DFT results

| formula | space group | system | theory | remark | result | observed |
|---|---|---|---|---|---|---|
| ordered Sn0.125Si0.375Ge0.5 | P3m1, no. 156 | strained +4.5% in shear between [0001] and [1-100] | LDA | - | computed energy gap 0.00 eV | - |
| PbSiGe2 | P3m1 | +1% biaxial strain in the (0001) plane | PBEsol | - | a 4.182 Å; c 13.88 Å; mass per unit volume 6.012 g/cm^3; ⟨dNN⟩ 2.507 Å; d_min(Si–first shell) 2.400 Å; longest Si bond length in the first coordination shell 2.681 Å | - |
| OsBC | P6_3mc, no. 186 | - | PBE | - | V/N 8.8 Å³/atom | - |
| γ-CuI | F-43m, no. 216 | (111) plane strained biaxially by +2%, remaining dimensions unchanged | rSCAN | - | effective mass of electrons 0.18 m0 | unstrained CuI (γ, zincblende, F-43m): electron mass 0.3 m_e |
| ordered KCl0.5I0.5 | P4/mmm, no. 123 | under 1 GPa | HSE06@PBE | - | computed Eg^dir 4.657 eV | - |
| MoO3 | - | two-dimensional (2D) nanosheet, ε_biax = -2% in plane | WC | - | energy relative to the unstrained structure 8.696 meV/atom; mean normal membrane stress (tension positive) -4.172 N/m | - |
| TiHf5N6 | P4/mmm, no. 123 | ε_[100] = -1%, uniaxial | PET-OMAD-S (machine-learned potential) | - | V/N 11.0 Å³/atom | - |
| Pd3Sb | I-4 | - | LDA | - | ΔEf -0.36 eV atom⁻¹ | - |
| TiHfSn2O6 | Amm2, no. 38 | - | SevenNet-l3i5 (machine-learned potential) | without LO-TO splitting | highest phonon wavenumber at q = 0 (without LO–TO splitting) 660 cm^-1 | - |
| VNiSbO6 | Cc, no. 9 | - | HSE06 | not the ground state | highest spin moment of any atom 1.671 μ_B | - |
| NiLaSr2O5 | Cmc2_1, no. 36 | - | PBE+U | - | V/N 16.8 Å³/atom | - |
| CuGaAsCl | I212121 | - | PBE | - | V/N 23.2 Å³/atom | - |
| ordered Sn0.875Si0.125 | P3m1, no. 156 | under biaxial strain of -0.75% in the (10-10) plane | PBE | - | energy relative to the unstrained structure 0.948 meV/atom; mean in-plane stress σ∥ (positive = tensile) -0.620 GPa | - |
| SnTiSe4 | P3m1, no. 156 | ε_[0001] = +1.5%, uniaxial | PBE+D3(BJ) | - | energy relative to the unstrained structure 0.464 meV/atom; uniaxial tensile stress (negative in compression) 0.488 GPa | - |
| GaSc2N3 | P-3m1, no. 164 | - | vdW-DF-C09 | without LO-TO splitting | highest phonon wavenumber at q = 0 (without LO–TO splitting) 649 cm^-1 | - |
| InAlSb2 | Pmc21 | - | PBEsol | - | V/N 31.7 Å³/atom | - |
| MoIr6Si6 | P6/mmm, no. 191 | - | PBE | - | N(E) within ~0.4 eV of EF 0.460 states/eV per atom; spin polarization near the Fermi level 14.29 %; highest spin moment of any atom 1.027 μ_B | - |
| ZnMg2O3 | P-3m1, no. 164 | under biaxial strain of -1% in the (11-20) plane | PBEsol | - | static relative permittivity 13.2 | - |
| NbKSe3 | R3m, no. 160 | - | rSCAN | - | computed Eg^dir 0.820 eV | - |
| WMoSe4 | P-6m2 | - | GFN1-xTB (tight binding) | - | lowest zone-centre optic mode frequency (negative when imaginary) 20.27 cm^-1 | - |
| FeCoBaAs2 | I-4m2, no. 119 | under biaxial strain of -1% in the (001) plane | MACE-MPA-0 (machine-learned potential) | - | V/N 19.7 Å³/atom | - |
| NiCoB | Fmmm, no. 69 | under 8 GPa | LDA | - | magnetic moment per atom 0.20 μ_B/atom | - |
| GaAl2 | I4/mmm | at 7.5 GPa | PBE | - | V/N 15.5 Å³/atom | - |
| Li3VO4 | Pnma | +3% uniaxial strain along [001] | LAK | - | computed energy gap 4.38 eV | unstrained Li3VO4 (Pmn21): optical gap 3.87 eV (single crystal, UV-visible transmission edge) |
| TiGeSi2O8 | P3m1, no. 156 | under 20 GPa | r2SCAN | - | hole effective mass (harmonic mean over directions) 1.710 m0 | - |
| K5AgS3 | P-62m | +3% biaxial strain in the (0001) plane | MACE-MPA-0 (machine-learned potential) | - | V/N 35.0 Å³/atom | - |
| ordered GeS0.25Se0.75 | Pm, no. 6 | - | HSE06@PBE | - | computed energy gap 1.36 eV | GeS0.25Se0.75 (alloy, Pnma): band gap 1.27 eV (nanostructure, diffuse reflectance) |
| Nb2TiHfC2N2 | P3m1, no. 156 | - | LDA | - | V/N 10.5 Å³/atom | - |
| Cd3Sn2MgO6 | P4mm | at 3 GPa | rVV10 | - | a 4.088 Å; c 11.07 Å; mass per unit volume 6.237 g/cm^3; ⟨dNN⟩ 2.209 Å; d_min(Cd–first shell) 2.192 Å; longest Cd bond length in the first coordination shell 2.258 Å | - |
| Mo4WAs4P | Cm, no. 8 | under biaxial strain of +2.4% in the (001) plane | SCAN | - | N(E) within ~0.2 eV of EF 0.397 states/eV per atom | - |
| SnCu2Ni | Pmmn, no. 59 | - | PBEsol | - | mass per unit volume 9.532 g/cm^3; ⟨dNN⟩ 2.580 Å; a 4.275 Å; cell length b 5.238 Å; c 4.738 Å; average Ni-site bond length (12 nearest neighbors) 2.659 Å | - |
| NiPdRhFe | Pmmm, no. 47 | - | PBEsol | - | magnetic moment per atom 1.19 μ_B/atom | - |